Simulation summary

Q: What does BEEF-vdW give for Zn3MgSr (space group I-4m2, No. 119)?
A: The formation energy per atom is -0.22 eV atom⁻¹.

Q: What does hybrid DFT (HSE06) give for vanadium nitride (space group P-62m, No. 189)?
A: The formation energy per atom is -1.13 eV atom⁻¹.
In the lab, VN (B1, Fm-3m) shows a formation enthalpy of -1.126 eV/atom.

Task: estimate the AM05 result for TiTaAl2 (space group P2/m) (remark: doubtful: it includes the strain energy of another functional's geometry).
Answer: formation energy per atom -0.12 eV atom⁻¹

Task: estimate the DFT (LDA) result for Cd6HgSeTe6 (space group R3m, No. 160).
Answer: formation energy per atom -0.34 eV atom⁻¹

Task: estimate the SCAN result for Rh2Mn2YLaP4 (space group C222, No. 21) (remark: doubtful: it includes the strain energy of another functional's geometry).
Answer: formation energy per atom -1.02 eV atom⁻¹

Task: estimate the DFT-PBEsol result for HfScC2 (space group P63/mmc, No. 194).
Answer: formation energy per atom -0.61 eV atom⁻¹

Task: estimate the MS2 result for Sc3Mg5 (space group I4/mmm, No. 139).
Answer: formation energy per atom -0.03 eV atom⁻¹

Q: What does rVV10 give for W2LaSi2C (space group P4/mmm, No. 123)?
A: The formation energy per atom is -0.33 eV atom⁻¹.

Q: What does DFT-PBEsol give for MgCd3S2TeSe (space group Cm)?
A: The formation energy per atom is -0.70 eV atom⁻¹.

Q: What does DFT-PBEsol give for V2CGa (space group R-3m, No. 166)?
A: The formation energy per atom is -0.53 eV atom⁻¹.

Q: What does PBEsol+D3 give for ZnMgTe2 (space group R3m, No. 160) (remark: doubtful: it includes the strain energy of another functional's geometry)?
A: The formation energy per atom is -0.55 eV atom⁻¹.

Task: estimate the DFT (LDA) result for GaZr5 (space group P4/mmm, No. 123).
Answer: formation energy per atom -0.18 eV atom⁻¹

Task: estimate the DFT (r2SCAN) result for MgZn2O3 (space group Pmm2).
Answer: formation energy per atom -2.03 eV atom⁻¹

Task: estimate the r2SCAN+rVV10 result for AgCuLa2 (space group R3m, No. 160).
Answer: formation energy per atom 0.02 eV atom⁻¹

Task: estimate the SevenNet-0 (machine-learned potential) result for Sc3YC2Se2 (space group P3m1, No. 156).
Answer: formation energy per atom -1.22 eV atom⁻¹

Q: What does DFT (r2SCAN) give for PdAgH3 (space group P63/mmc, No. 194)?
A: The formation energy per atom is 0.17 eV atom⁻¹.

Task: estimate the WC result for Au4PdSr (space group F-43m, No. 216).
Answer: formation energy per atom -0.38 eV atom⁻¹

Q: What does optPBE-vdW give for BeZnPb2P2As2 (space group P1)?
A: The formation energy per atom is -0.03 eV atom⁻¹.

Q: What does rVV10 give for tetradymite (Te2Bi2S) (space group R-3m, No. 166)?
A: The formation energy per atom is -0.34 eV atom⁻¹.

Task: estimate the OFR2 result for Hf2Ge (space group I4/mcm, No. 140).
Answer: formation energy per atom -0.69 eV atom⁻¹

Q: What does DFT (r2SCAN) give for In4Sr (space group I4/mmm, No. 139)?
A: The formation energy per atom is -0.41 eV atom⁻¹.

Q: What does DFT-PBEsol give for NiPt3Fe2 (space group C2/m, No. 12)?
A: The formation energy per atom is -0.18 eV atom⁻¹.

Q: What does DFT-PBEsol give for In3P2N (space group Imm2, No. 44)?
A: The formation energy per atom is -0.06 eV atom⁻¹.

Task: estimate the hybrid DFT (HSE06) result for Ni2PtFe3 (space group Cmmm, No. 65).
Answer: formation energy per atom -0.33 eV atom⁻¹

Task: estimate the DFT (LDA) result for AlTl4Ir4B (space group C2/m, No. 12).
Answer: formation energy per atom 0.01 eV atom⁻¹

Task: estimate the DFT (r2SCAN) result for AlLuIn2Se2S4 (space group P1, No. 1).
Answer: formation energy per atom -1.17 eV atom⁻¹

Task: estimate the DFT (r2SCAN) result for In2Al2P3As (space group P-4m2).
Answer: formation energy per atom -0.53 eV atom⁻¹

Task: estimate the DFT (r2SCAN) result for InPd4Lu (space group F-43m, No. 216).
Answer: formation energy per atom -0.66 eV atom⁻¹

Q: What does BEEF-vdW give for NaZnSO4F (space group C2/c)?
A: The formation energy per atom is -1.82 eV atom⁻¹.

Q: What does DFT (r2SCAN) give for VSc3P4 (space group P3m1, No. 156)?
A: The formation energy per atom is -1.37 eV atom⁻¹.

Task: estimate the rMS-RPBEl result for Hf2MoSi6 (space group C222).
Answer: formation energy per atom -0.45 eV atom⁻¹

Q: What does MACE-MPA-0 (machine-learned potential) give for antimony pentoxide (space group C2/c, No. 15)?
A: The formation energy per atom is -1.44 eV atom⁻¹.
Experimentally, Sb2O5 (C2/c) has a formation enthalpy of -971.9 kJ/mol (298 K, Barin thermochemical tables).